Simulation summary

Compound, Symmetry, System, Functional, Remark, Result, measured
orthorhombic ordered Cd0.5Zn0.5O, "Pmc21, #26", "(010) face, t_film = 18.2 Å", HSE06@PBE, -, calculated band gap 1.47 eV, -
rock salt CGe, "Fm-3m, #225", "(001) face, t_film = 10.8 Å", r²SCAN, -, mean distance to the nearest neighbour 2.138 Å; distance between the film's outermost nuclei 8.593 Å; shortest distance between two atoms 2.126 Å, -
trigonal PtSSe3Sn, "P3m1, #156", "neutral platinum-on-selenium antisite defect (site 3 of 3), simulation box of 24 atoms", PBE+D3(BJ), -, density of states within about 0.4 eV of the Fermi level 0.167 states/eV per atom, -
MgCd2Te3, P3m1, "(11-20) surface, 9.3 Å film", PBE, -, surface energy 0.24 J/m2, -
Sr4H4Br3Cl, I4mm, -, PBE, -, volume 21.8 Å³/atom, -
rock salt AlN, -, "(110) face, t_film = 5.7 Å", SCAN, -, calculated smallest direct gap 1.119 eV, "AlN (F-43m): smallest direct gap = 5.93 eV (film, spectroscopic ellipsometry)"
orthorhombic VW2, "Fmmm, #69", "(001) face, t_film = 19.5 Å", PBEsol, -, work function 4.88 eV, -
tetragonal Al2InP3, "I-4m2, #119", "(100) face, t_film = 4.0 Å", PBEsol, -, electron affinity 3.81 eV, -
orthorhombic CaO4Ti2, "Cmcm, #63", -, revPBE, -, density of states within about 0.4 eV of the Fermi level 0.427 states/eV per atom, -
hexagonal ordered In0.5Ga0.5Se, "P63mc, #186", "free-standing 2D crystal, 1-layer slab", PBE+D3(BJ), -, mean distance to the nearest neighbour 2.572 Å; height between the outermost atoms 5.127 Å; lattice constant a 3.891 Å, -
GaVC2, P63mc, "(10-10) surface, 11.4 Å film", MACE-MPA-0 (machine-learned potential), -, surface energy 1.46 J/m2, -
YScInN3, I4mm, "(110) surface, 9.3 Å film", LDA, doubtful: it includes the strain energy of another functional's geometry, surface energy 1.13 J/m2, -
hexagonal MoN2Ti, "P-6m2, #187", -, PBE, -, volume 9.9 Å³/atom, -
monoclinic As4Ga4InP, "Cm, #8", -, PBE, -, lattice constant a 13.54 Å; lattice constant b 4.089 Å; lattice constant c 10.02 Å; β of the conventional cell 119.4 °, -
trigonal ordered SnS1.25Se0.75, "P3m1, #156", "neutral selenium-on-tin antisite defect (site 2 of 4), 36-atom supercell, referenced to the pure elements", LDA, doubtful: it includes the strain energy of another functional's geometry, formation energy 1.63 eV, -
MgZnO2, P3m1, "Bi substituting for Mg, 1 in 9", PBE, -, lattice constant a 3.348 Å; lattice constant c 5.274 Å; mean distance from the doped site to its 4 nearest neighbours 2.263 Å; change in volume per atom 4.247 %, -
cubic Mn2SiV, "Fm-3m, #225", "(110) face, t_film = 4.0 Å", PBE, doubtful, density of states within about 0.2 eV of the Fermi level 0.735 states/eV per atom; spin polarisation near the Fermi level -39.19 %; largest spin moment on one atom 2.138 μB, -
trigonal Mg6S4SeTe, "P3, #143", -, PBE+D3(BJ), doubtful, hole mass (harmonic mean over directions) 0.677 m_e, -
hexagonal TeZn, "P63mc, #186", "(11-20) face, t_film = 10.9 Å", HSE06, -, ionization energy 5.83 eV, TeZn (F-43m): ionisation energy = 5.79 eV
In5P3Sb2, Cm, "neutral Sb vacancy (site 2 of 2), 30-atom cell, from the pure elements", MACE-MPA-0+D3(BJ) (machine-learned potential), -, formation energy 1.24 eV, -
Bi4PO4Cl, C2/m, -, PBEsol, -, lattice constant a 12.37 Å; lattice constant b 3.824 Å; lattice constant c 7.924 Å; density 8.813 g/cm³; mean distance to the nearest neighbour 2.389 Å; β of the conventional cell 103.8 °, -
tetragonal Ga5InN8Sc2, "P-42m, #111", "neutral nitrogen self-interstitial, simulation box of 32 atoms", PBEsol, -, largest shift of a host atom 0.721 Å, -
orthorhombic AlNi2Sb, "Pmm2, #25", -, PET-OMat-S (machine-learned potential), without LO-TO splitting, highest zone-center phonon frequency 312 cm-1, -
orthorhombic IrTh, "Cmcm, #63", "zinc dopant on an iridium site, substituted fraction x = 1/12", PET-OMat-S (machine-learned potential), -, substitution energy 1.43 eV, -